Simulation summary

Zr₂Mn₃Ni in R-3m
functional: r2SCAN
modulus of rigidity: 82 GPa
Young's modulus: 198 GPa

Ag2HgGeSe2S2 in C2
functional: r2SCAN
enthalpy of formation: -0.27 eV per atom

LiGeCl₃ in R3c
functional: AMSET (on r²SCAN's bands)
electron mobility (μ_e) of the cell's absorber: 2.5 cm² V⁻¹ s⁻¹
μ_p in the cell: 1.5 cm² V⁻¹ s⁻¹

Pt₅SnP in P4/mmm
functional: r2SCAN
enthalpy of formation: -0.41 eV per atom

ZrCuSiAs in P4/nmm
functional: optB86b-vdW
enthalpy of formation: -0.65 eV per atom

(10-1) Mn₁₃Ge₂ surface in P-1
functional: r2SCAN
surface energy γ: 1.39 J/m^2

cubic quadruple perovskite NdMn₇O₁₂
functional: r2SCAN
enthalpy of formation: -2.31 eV per atom

BaHgS₂ in Pmc2₁
functional: r²SCANh
magnetic moment per atom: 0.00 μB per atom

MnTaOF₅·4H₂O in P2₁
functional: the RPA on the spins' coupling (on r²SCAN+U's orbitals)
remark: too small to rank the orders
E_AFM − E_FM (RPA): 0.0 meV per magnetic atom

NaC₆H₃O₄N₂·2H₂O in P-1
functional: r2SCAN
bulk modulus B_0: 20 GPa

(0001) Y₃Cu₂Ga surface in P-3m1
functional: r2SCAN
work function Φ: 2.95 eV

LaMn₄Si₂ in Cmmm, no spin
functional: r2SCAN
bulk modulus B_0: 149 GPa

Ti₆CN₃ in P2₁/m
functional: r2SCAN
bulk modulus B_0: 214 GPa

LiBrO4·3H2O in P63mc
functional: r²SCAN+rVV10
bulk modulus B_0: 27 GPa

(100) CsLiSO₃·2H₂O surface in Cm
functional: r²SCAN+rVV10
surface energy γ: 0.37 J/m^2

Fe₃ZnB₂ in C2/m
functional: r2SCAN
remark: the magnetic order is undecided
largest atom-resolved magnetic moment: 2.26 Bohr magnetons
saturation magnetization: 0.00 T
unsigned degree of spin polarisation at E_F: 0.00 %
FM stabilisation energy against the most favourable competing order: -3 meV per magnetic atom

beta-Na₂UO₄ in Pbca
functional: r2SCAN
volume: 14.3 Å³/atom
experiment: Na2UO4 (Pccn): volume = 14.49 Å³/atom (diffraction)

YAlO3 in Pnma, (120) surface
functional: r2SCAN
surface energy γ: 1.82 J/m^2

(210) YBO₃ surface in Pnma
functional: r2SCAN
surface energy γ: 0.95 J/m^2

Cs₃FeO₃ in P2₁/c
functional: HSE06
theoretical band gap E_g: 3.50 eV

α-AlF₃
functional: AFQMC on cohesion (with the RPA's size correction)
E_coh (AFQMC): 5.43 eV per atom
correlation fraction of the cohesive energy (E_coh^corr/E_coh): 23 %
experiment: cohesive energy = 5.35 eV per atom (heats of formation)

Hg₂Mo₂O₇ in P-1
functional: r2SCAN
bulk modulus B_0: 45 GPa

W₄MoO₁₂ in C2/m
functional: r2SCAN
magnetic moment per atom: 0.03 μB per atom

PbGa₂O₄ in Ama2
functional: r2SCAN
volumetric mass density: 6.43 g/cm^3
formation energy ΔE_cp relative to the most competing phases: 1 meV/atom
energy of cohesion: 4.68 eV per atom

V₂MnGa in Immm
functional: r2SCAN
largest atom-resolved magnetic moment: 3.04 Bohr magnetons
saturation magnetization: 0.00 T
unsigned degree of spin polarisation at E_F: 0.00 %

Na2BeSe2 in Ibam
functional: AFQMC on cohesion (against r²SCAN)
AFQMC correction to the cohesive energy: 0.01 eV per atom

AlSiTe in R-3m
functional: optB86b-vdW
volume: 27.2 Å³/atom

SnIrTe in P2₁/c
functional: r2SCAN
bulk modulus B_0: 115 GPa

NaAu₄F₅ in I4/m
functional: r²SCAN+rVV10
volumetric mass density: 10.66 g/cm^3
formation energy ΔE_cp relative to the most competing phases: 284 meV/atom
energy of cohesion: 3.11 eV per atom

BaZr(BO₃)₂ in R-3
functional: r²SCAN+rVV10
volume: 13.0 Å³/atom
experiment: BaZr(BO3)2 (R3c): volume = 13.07 Å³/atom (diffraction)

Ce2Cu2Hg in Cmmm
functional: r2SCAN
remark: the magnetic order is undecided
largest atom-resolved magnetic moment: 1.03 Bohr magnetons
saturation magnetization: 0.25 T
unsigned degree of spin polarisation at E_F: 30 %
FM stabilisation energy against the most favourable competing order: 2 meV per magnetic atom

Sr₂(CN₂)Br₂ in C2/m
functional: r2SCAN
volume: 23.1 Å³/atom